At the DFT (PBE) level, orthorhombic AuCuSn₂ (space group Pnnm) (uniaxial [001] strain of +2%) shows a cell parameter a of 5.316 Å, a length of lattice vector b of 7.320 Å, a c lattice constant of 4.480 Å, a volumetric mass density of 9.486 g/cm³, a mean nearest-neighbor separation of 2.727 Å and a shortest Au–neighbor distance in the first coordination shell of 2.658 Å.
At the LDA+U level, tetragonal HfSnSi₂O₈ (space group I4̄m2) shows a computed minimum vertical band gap of 2.565 eV.
At the DFT-LDA level, monoclinic Ni₃Bi₄ (space group C2/m) (ε_biax = +3% in the (001) plane, all other strains zero) shows an electronic density of states near the Fermi level (within about 0.2 eV) of 0.557 states/eV per atom.
According to DFT-LDA, rhombohedral scandium aluminate (space group R32) (+0.75% isotropic strain within the (101̄0) plane) has a mean atomic volume of 9.9 Å^3/atom. Measurements on unstrained ScAlO3 (Pnma) find a volume of 9.30 Å³/atom (283 K, diffraction).